r²SCAN+D4 gives P₂H₄S [Cmcm] a formation energy from the elements of -0.06 eV atom⁻¹.

DFT-PBE gives ThMnCuSi2 [P42/mmc] a formation energy from the elements of -0.56 eV atom⁻¹.

DFT (r2SCAN) gives FeWN₂ [P6₃/mmc] a formation energy from the elements of -0.40 eV atom⁻¹.

r²SCAN+rVV10 predicts that Tl2HgHfSe4 [I-42m] has a formation energy from the elements of -0.77 eV atom⁻¹.

DFT (r2SCAN) predicts that NaNbO₃ (sodium niobate) [I4̄2d] has a formation energy from the elements of -2.63 eV atom⁻¹. When NaNbO3 (orthorhombic, Pbcm) is measured, the formation enthalpy is -1287 kJ/mol (298 K).

DFT-PBE predicts that Ti2OS [P63/mmc] has a formation energy from the elements of -1.84 eV atom⁻¹.

r²SCAN+U predicts that AlMoO3 [R32] has a formation energy from the elements of -2.54 eV atom⁻¹.

DFT (r2SCAN) predicts that CoICl [Pna2₁] has a formation energy from the elements of -0.63 eV atom⁻¹.

r²SCAN+rVV10 predicts that Cs₂SrScBr₆ [P6̄m2] has a formation energy from the elements of -2.08 eV atom⁻¹.

DFT (r2SCAN) predicts that Co₂GeS₄ [P4̄2m] has a formation energy from the elements of -0.45 eV atom⁻¹.

r²SCAN+rVV10 predicts that KSi2N3 [C2/c] has a formation energy from the elements of -1.19 eV atom⁻¹.

r²SCAN+U gives NiMn₂SbO₆ [P1] a formation energy from the elements of -1.74 eV atom⁻¹.

DFT (r2SCAN) gives U5CAs2S2 [C2/m] a formation energy from the elements of -1.18 eV atom⁻¹.

hybrid DFT (HSE06) predicts that Cu₃SbS₃ [R3c] has a formation energy from the elements of -0.30 eV atom⁻¹. Experiment gives Cu3SbS3 (P21/c) a formation enthalpy of -189.3 kJ/mol (powder, 298 K, EMF with solid electrolyte).

r²SCAN+U predicts that Sr₄NiO₅ [R3̄m] has a formation energy from the elements of -2.58 eV atom⁻¹.

DFT (r2SCAN) gives TiCuH [P4/nmm] a formation energy from the elements of -0.30 eV atom⁻¹.

DFT (r2SCAN) gives Cs₂RbAg₃ [P3̄m1] a formation energy from the elements of 0.18 eV atom⁻¹.

r²SCAN+rVV10 predicts that GaSbO₄ (gallium antimonate) [I4₁md] has a formation energy from the elements of -1.87 eV atom⁻¹.

r²SCAN+rVV10 predicts that NaAgMnI₄ [I4̄] has a formation energy from the elements of -0.78 eV atom⁻¹.

DFT (r2SCAN) gives MnCoSb [R3̄m] a formation energy from the elements of -0.16 eV atom⁻¹.

r²SCAN+U gives RaMnO₃ [P6₃/mmc] a formation energy from the elements of -2.49 eV atom⁻¹.

DFT (r2SCAN) gives NaReO₄ (sodium perrhenate) [F4̄3m] a formation energy from the elements of -1.92 eV atom⁻¹. Measurements on NaReO4 (I41/a) find a formation enthalpy of -1042 kJ/mol, or -1.8 eV/atom (298.15 K).

r²SCAN+rVV10 gives Rb2SnI6 [P21/c] a formation energy from the elements of -1.02 eV atom⁻¹.

DFT (r2SCAN) predicts that YNi₃Zn₂ [P6/mmm] (without spin polarization) has a formation energy from the elements of -0.37 eV atom⁻¹.